When lead tin oxide (PbSn$_{2}$O$_{6}$) (P4$_{2}$/mnm) is calculated with HSE, the computed smallest direct band-gap energy E$_{g}$,dir is 1.77 eV.
When HfO2: monoclinic HfO2 with 1 O and 4 H added, in charge state +2, structure 0f581f is calculated with PBEsol, the energy relative to the initial configuration is -0.58 eV.
When F–Si(O)–Si–OH dimers is calculated with GGA-PBE, the destabilization energy from strain and crowding is 0.93 eV per dimer.
We ran HSE on Ag3 Cl6 Rh1 (#146) and found that its computed band gap is 2.85 eV.
We ran r²SCAN on calcium magnesium silicide (CaMgSi) (Pnma) and found that its atomic volume is 22.7 Å3/atom. Experiment gives it a volume of 22.93 Å³/atom (296 K, diffraction).
When potassium thorium phosphide (K$_{2}$ThP$_{2}$) (P$\bar{3}$m1) is calculated with r2SCAN+rVV10, the atomic volume is 29.4 Å3/atom.
We ran GGA-PBE on the La-Pt-In compound LaPt$_{4}$In (F$\bar{4}$3m) and found that its atomic volume is 19.4 Å3/atom.
We ran r2SCAN+rVV10 on a neutral vacancy on the S sublattice in La$_{3}$AsS$_{3}$ (C2) and found that its vacancy formation energy of the most electronegative element is 4.44 eV and its net moment change per monovacancy (ΔM$_{vac}$) is 0.00 μ_B.